r2SCAN meta-GGA gives intermetallic LaCuPt4 (space group Cmmm, no. 65) an average distance between Pt and its 6 nearest neighbours of 2.682 Å. HSEsol gives a 2D sheet of GeBiInTe4 (space group R3m, no. 160) (1L) (remark: doubtful) an E_vac − E_CBM of 5.10 eV. PET-OMAD-S (machine-learned potential) predicts that GaB3N2P2 (space group Cm, no. 8) has a ΔEf of -0.24 eV per atom. DFT (PBE) predicts that a neutral native gallium interstitial (Ga_{i}) in Ga2AlSb3 (gallium aluminum antimonide) (space group P3m1, no. 156) (vs. pure elements, 24 atoms/cell) (remark: doubtful) has a defect formation energy of 1.30 eV. PET-OMat-S (machine-learned potential) gives HfZrN2 (hafnium zirconium nitride) (space group P4/mmm, no. 123) a Debye temperature ΘD from the average sound velocity of 516.9 K. r2SCAN meta-GGA predicts that a (010) slab of intermetallic NiAl3 (space group C2/m, no. 12) (thickness t = 8.3 Å) has a work function of 4.37 eV. PET-OMAD-S (machine-learned potential) gives HfZrSi4 (hafnium zirconium silicide) (space group Amm2, no. 38) a mean atomic volume of 16.1 Å³/atom. DFT-LDA gives Se substituting for S (site 3 of 6) in W2SnS6 (space group P3m1) (1 in 24) an average DOS within approximately ±0.4 eV of the Fermi level of 0.111 states/eV per atom. DFT (PBEsol) predicts that a (11-20) slab of MgZnO2 (magnesium zinc oxide) (space group R-3m, no. 166) (thickness t = 6.0 Å) has a surface energy σ of 1.83 J/m2. DFT (PBEsol) predicts that AuFeTe2 (gold iron telluride) (space group P-3m1, no. 164) (remark: doubtful) has an average DOS within approximately ±0.2 eV of the Fermi level of 0.865 states/eV per atom and an average electron speed at the Fermi level of 2.822 10⁵ m/s. optB88-vdW gives a (100) slab of C54 TiSi2 (thickness t = 6.0 Å) an average DOS within approximately ±0.2 eV of the Fermi level of 0.715 states/eV per atom. DFT (PBEsol) gives Al3GaPBi2Sb (space group Cm, no. 8) (remark: doubtful: the gap is so narrow that the bands may be inverted) a directionally averaged hole effective mass (harmonic mean) of 0.062 m_e. DFT-LDA gives a (010) slab of orthorhombic NiGe (thickness t = 5.2 Å) a work function of 4.52 eV. DFT (PBE) predicts that a neutral missing titanium atom (v_{Ti}) in Zr3Ti2Si3 (zirconium titanium silicide) (space group P6_3/mcm, no. 193) (32-atom supercell) has a mean outward relaxation of the nearest neighbours around the defect of 0.000 Å and a maximum host-atom displacement of 0.125 Å. PW91 gives a (11-20) slab of CdHgSeTe (space group R3m, no. 160) (thickness t = 9.1 Å) a surface energy σ of 0.22 J/m2. rigid-ion Morse (force field) gives α-Al2O3 (space group R-3c, no. 167) a mean atomic volume of 8.3 Å³/atom. In experiments on it, the volume is 8.53 Å³/atom (diffraction). SevenNet-l3i5 (machine-learned potential) predicts that neutral niobium on the tantalum site (Nb_{Ta}) in TaNb3P4 (tantalum niobium phosphide) (space group C2, no. 5) (vs. pure elements, 32 atoms/cell) has a defect formation energy of -0.12 eV. r2SCAN meta-GGA predicts that a neutral hydrogen interstitial (H_{i}) in VNbCN (space group P3m1, no. 156) (referenced to the elemental phases, 36 atoms per supercell, biaxial ε∥ = -1.5% in (0001)) (remark: doubtful: it includes the strain energy of another functional's geometry) has a defect formation energy of 1.27 eV. DFT (PBEsol) predicts that silicon on the phosphorus site (Si_{P}) in Al2PSb (space group P3m1, no. 156) (with 25% silicon) has an a-axis lattice constant of 4.064 Å, a c of 6.915 Å, a ⟨d⟩ from the doped site to its 4 NNs of 2.419 Å and a relative change in volume per atom of 0.585 %. DFT (PBE) predicts that neutral vanadium on the niobium site in VTaNbC3 (vanadium tantalum niobium carbide) (space group P3m1, no. 156) (24-atom supercell) has an average DOS within approximately ±0.4 eV of the Fermi level of 0.410 states/eV per atom. r2SCAN meta-GGA gives CoPtSi2 (cobalt platinum silicide) (space group Pmc2_1, no. 26) an average DOS within approximately ±0.4 eV of the Fermi level of 0.206 states/eV per atom. DFT-LDA gives Ge3Hf2SiN8 (space group C2, no. 5) (remark: doubtful) a directionally averaged hole effective mass (harmonic mean) of 1.069 m_e. mBJ predicts that aluminum on the zinc site (Al_{Zn}) (site 2 of 2) in MgZn4O5 (magnesium zinc oxide) (space group I-4m2, no. 119) (with 12.5% aluminum) has a calculated maximum bandgap in the neighbourhood of the Fermi energy of 2.297 eV and a calculated energy gap between occupied and unoccupied states of 0.000 eV. As measured, Zn0.8Mg0.2O (alloy, wurtzite, P63mc) has an optical gap of 3.75 eV (film, 300 K, nominal composition, Mg fraction 0.1725 by EDX, Tauc plot of absorption). DFT (PBEsol) gives Li2TaNbO6 (lithium tantalum niobium oxide) (space group R-3, no. 148) a mean atomic volume of 10.6 Å³/atom.